DFT results

With r²SCAN+rVV10 shifted to the HSE06 gap, we obtain for ZnIn2Se4 [Fd-3m] a refractive index n (λ → ∞) of 2.82, an optical permittivity ε_opt of 7.94, a real part of the complex refractive index at 589 nm of 3.09, a direct-transition absorption onset at α = 1 × 10⁴ cm⁻¹ of 1.59 eV, a calculated absorption onset energy minus bandgap of 0.40 eV and a direct-transition absorption onset at α = 10 × 10⁴ cm⁻¹ of 2.98 eV. In experiments on ZnIn2Se4 (I-4), the electronic permittivity is 6.84 (film, nanostructure, transmittance and reflectance).